Simulation summary

ReCl2Br2 (#71) / r²SCAN+D3(BJ) / maximum spin magnetic moment on a single atom 1.202 μ_B
Heusler DyPd2Sn / DFT-PBEsol / length of lattice vector a 6.690 Å / D_calc 10.96 g/cm3 / mean nearest-neighbour distance 2.897 Å / minimum atomic pair distance r_min 2.897 Å [experimental value: a = 6.72 Å (diffraction)]
AgInSe2 (R-3m), Pb substituting for In, 1 in 7 / hybrid DFT (HSE06) / density of electronic states g(E) within roughly 0.4 eV on either side of the Fermi level 0.321 states/eV per atom
Zr6NO (#148), V_{O}^0 center, supercell size: 32 atoms / DFT-PBEsol / density of electronic states g(E) within roughly 0.4 eV on either side of the Fermi level 0.747 states/eV per atom
Nb8Au (I4/mmm), (100) surface, 14.5 Å film / PET-MAD-S 1.6 (machine-learned potential) / γ_surf 2.84 J/m2
CaCuO2(1 1 0) (#65), slab thickness = 8.1 Å / HISS (remark: doubtful) / work function φ 6.74 eV
CrNi5 (P-62m) / PBEsol+DMFT / maximum long-time d-shell magnetic moment in the paramagnetic phase 1.344 μ_B / maximum short-time (τ = 0) d-shell moment 2.470 μ_B / quasiparticle mass renormalisation 1.935
Ni3InSn2 (P6/mmm), Pb substituting for In, 1 in 6 / DFT-PBEsol / energy of substitution 0.72 eV